Pr2SnS5 (Pbam): theory against experiment

Volume. Calculations give 22.6 Å³/atom with PBE and 22.41 Å³/atom with r2SCAN. Experiment gives 21.63 Å³/atom (293 K, diffraction).

Density. Calculations give 5.19 g/cm³ with r2SCAN and 5.15 g/cm³ with PBE. Measurements give 5.382 g/cm³ (orthorhombic, from X-ray cell).